Crystal; Space group; Theory; Result; measured
TlNiAsO4; R-3; r2SCAN+U; "calculated least direct gap 3.68 eV; calculated band gap with spin-orbit coupling 3.56 eV"; -
TiRbCs2F6; P-1, No. 2; hybrid DFT (HSE06); calculated least direct gap 3.30 eV; -
C8H16N2O2S2; P2_1/c, No. 14; r2SCAN+rVV10; calculated least direct gap 2.08 eV; -
GeO2; C2/c, No. 15; hybrid DFT (HSE06); "calculated least direct gap 5.71 eV; calculated band gap with spin-orbit coupling 5.56 eV"; GeO2 (rutile, P42/mnm): band gap 4.68 eV, band gap 4.68 eV (10 K, optical absorption)
MnNa2KS4; I-42m, No. 121; hybrid DFT (HSE06); calculated least direct gap 1.84 eV; -
TlAgCeCl6; P-31c; hybrid DFT (HSE06); "calculated least direct gap 1.74 eV; calculated band gap with spin-orbit coupling 1.57 eV; calculated least direct gap with spin-orbit coupling 1.57 eV"; -
Pd3Cs2Po4; Fmmm, No. 69; hybrid DFT (HSE06); "calculated least direct gap 0.67 eV; calculated band gap with spin-orbit coupling 0.43 eV; calculated least direct gap with spin-orbit coupling 0.55 eV"; -
MgAl2Te2Se2; C2; hybrid DFT (HSE06); "calculated least direct gap 2.79 eV; calculated band gap with spin-orbit coupling 2.64 eV; calculated least direct gap with spin-orbit coupling 2.64 eV"; -
MoAgBrCl6; P1, No. 1; hybrid DFT (HSE06); "calculated least direct gap 0.88 eV; calculated band gap with spin-orbit coupling 0.75 eV"; -
C15H11N3O3; Cc, No. 9; hybrid DFT (HSE06); "calculated least direct gap 2.71 eV; calculated band gap with spin-orbit coupling 2.71 eV"; -
C2H8Cl3MnN; P21/c; r2SCAN+rVV10; calculated least direct gap 3.64 eV; -
NiAs2O6; P-31m; hybrid DFT (HSE06); calculated least direct gap 5.02 eV; -
ULi2Cs2Se4; C2/m, No. 12; hybrid DFT (HSE06); calculated least direct gap 2.75 eV; -
HgMgS2; Pna2_1, No. 33; hybrid DFT (HSE06); "calculated least direct gap 2.36 eV; calculated band gap with spin-orbit coupling 2.35 eV; calculated least direct gap with spin-orbit coupling 2.35 eV"; -
KCoCrF6; P-1; hybrid DFT (HSE06); calculated least direct gap 4.15 eV; -
NaMnSe2O8; C2/m, No. 12; hybrid DFT (HSE06); calculated least direct gap 2.95 eV; -